Calculated properties

| Compound | Space group | Case | Method | Result | observed |
|---|---|---|---|---|---|
| 2H-MoTe₂ | P6₃/mmc | uniaxial strain ε = -0.5% along [11̄00] | r2SCAN+rVV10 | lowest zone-center optical phonon frequency (negative if imaginary) 23.69 cm^-1; lattice thermal conductivity at 300 K, averaged over x, y and z 18.88 W/(m·K); κ_lat ⊥ c at 300 K 27.09 W/(m·K); κ_ph ∥ c at 300 K 2.472 W/(m·K); lattice thermal conductivity (κ_xx + κ_yy + κ_zz)/3 at 300 K with one isotope per element 20.23 W/(m·K) | unstrained MoTe2 (P63/mmc): thermal conductivity = 2.5 W/(m K) (single crystal, along c, 300 K, TDTR), thermal conductivity = 19 W/(m K) (single crystal, in the basal plane, 300 K, beam-offset TDTR) |
| AuPd₂V | P4/mmm | uniaxial strain ε = +1.5% along [100] | DFT (PBEsol) | lowest zone-center optical phonon frequency (negative if imaginary) 78.66 cm^-1 | - |
| CdAg₂I₄ | I4̄2m | biaxially strained by +1.2% in the (100) plane | hybrid DFT (HSE06) | lowest zone-center optical phonon frequency (negative if imaginary) 29.04 cm^-1 | - |
| MnP-type VS | - | biaxially strained by +0.5% in the (001) plane | DFT (r2SCAN) | lowest zone-center optical phonon frequency (negative if imaginary) 108.9 cm^-1 | - |
| Al₅PdTi | P4/mmm | - | DFT (PBEsol) | lowest zone-center optical phonon frequency (negative if imaginary) 143.6 cm^-1 | - |
| MgCd3S2Te2 | Pm | - | DFT (r2SCAN) | lowest zone-center optical phonon frequency (negative if imaginary) 30.90 cm^-1 | - |
| Zn₄CdS₂Te₃ | R3m | - | DFT (PBEsol) | lowest zone-center optical phonon frequency (negative if imaginary) 27.76 cm^-1 | - |
| KAg2Sb | Fm-3m | - | AM05 | lowest zone-center optical phonon frequency (negative if imaginary) 45.27 cm^-1 | - |
| Ta₃W | Cmmm | - | DFT (PBEsol) | lowest zone-center optical phonon frequency (negative if imaginary) 74.44 cm^-1; EPC constant λ 0.670; electronic mean free path ℓ at 300 K 5.284 nm | - |
| ZnFr₄P₂ | R3̄m | - | HISS+SOC | lowest zone-center optical phonon frequency (negative if imaginary) 27.26 cm^-1 | - |
| Bi₂S₂Te | C2/m | uniaxial strain ε = -1.5% along [100] | HSE06+D3(BJ) | lowest zone-center optical phonon frequency (negative if imaginary) 48.30 cm^-1 | - |
| ordered Si₀.₅Ge₀.₅O₂ | P2₁2₁2 | - | DFT (r2SCAN) | lowest zone-center optical phonon frequency (negative if imaginary) 244.3 cm^-1; lattice thermal conductivity at 300 K, averaged over x, y and z 28.56 W/(m·K); lattice thermal conductivity (κ_xx + κ_yy + κ_zz)/3 at 300 K with one isotope per element 29.63 W/(m·K) | - |
| AlIrNiTi | F4̄3m | under 8 GPa pressure | DFT (PBEsol) | lowest zone-center optical phonon frequency (negative if imaginary) 140.4 cm^-1 | - |
| AlBAs₂ | P4̄m2 | biaxially strained by -0.75% in the (001) plane | PET-MAD-S 1.6 (machine-learned potential) | lowest zone-center optical phonon frequency (negative if imaginary) 90.08 cm^-1 | - |
| GeNb₃C₃Sn | Pmm2 | under biaxial strain of +1.5% in the (001) plane, other dimensions fixed | r2SCAN+rVV10 | lowest zone-center optical phonon frequency (negative if imaginary) 45.76 cm^-1 | - |
| double perovskite ScBa₂SbO₆ | - | biaxially strained by +1.5% in the (001) plane | DFT (r2SCAN) | lowest zone-center optical phonon frequency (negative if imaginary) 111.2 cm^-1; average electronic part of the relative permittivity 4.207; zero-frequency electronic refractive index (directional average) 2.051; linear birefringence (e-ray index minus o-ray index) 0.005 | - |
| NbBiBa₂O₆ | R3̄ | - | DFT (r2SCAN) | lowest zone-center optical phonon frequency (negative if imaginary) 22.74 cm^-1; average electronic part of the relative permittivity 5.465; zero-frequency electronic refractive index (directional average) 2.338; linear birefringence (e-ray index minus o-ray index) -0.019 | - |
| SnNi₃N | Pm3̄m | under biaxial strain of +3% in the (111) plane, other dimensions fixed | MACE-MPA-0 (machine-learned potential) | lowest zone-center optical phonon frequency (negative if imaginary) 13.01 cm^-1 | - |
| SnRb₂H₆ | Fm3̄m | - | PET-OMat-S (machine-learned potential) | lowest zone-center optical phonon frequency (negative if imaginary) 65.47 cm^-1 | - |
| Ta₃WC₄ | Amm2 | - | DFT (PBEsol) | lowest zone-center optical phonon frequency (negative if imaginary) 84.69 cm^-1 | - |
| CdSr₂Sb₂ | Cmc2₁ | - | PET-MAD-S 1.6 (machine-learned potential) | lowest zone-center optical phonon frequency (negative if imaginary) 50.36 cm^-1 | - |
| AuNbTi | P4/nmm | uniaxial strain ε = +2.4% along [100] | DFT (PBEsol) | lowest zone-center optical phonon frequency (negative if imaginary) 80.85 cm^-1 | - |
| rhombohedral KNbO3 | R3m | - | DFT (PBEsol) | lowest zone-center optical phonon frequency (negative if imaginary) 176.7 cm^-1; average electronic part of the relative permittivity 5.524; zero-frequency electronic refractive index (directional average) 2.350; linear birefringence (e-ray index minus o-ray index) -0.091 | KNbO3 (Amm2): electronic permittivity = 4.69, refractive index = 2.33 (at 633 nm); KNbO3 (orthorhombic, Amm2): size of the birefringence = 0.1323 (single crystal, at 1064 nm) |
| AgNiMg₂ | P4/mmm | - | DFT (PBEsol) | lowest zone-center optical phonon frequency (negative if imaginary) 113.1 cm^-1; phonon-limited basal-plane resistivity at 300 K 4.769 μΩ·cm; phonon-limited electrical resistivity ρ_c at 300 K 5.057 μΩ·cm; EPC constant λ 0.196; electronic mean free path ℓ at 300 K 19.43 nm | - |